Computed values

Compound; Space group; Functional; Volume [Å³ per atom]; measured
cubic PbCsBr3; -; DFT (PBE); 43.2; volume 40.45 Å³/atom (diffraction)
In8SbP3As4; R3m, #160; DFT (PBEsol); 27.9; -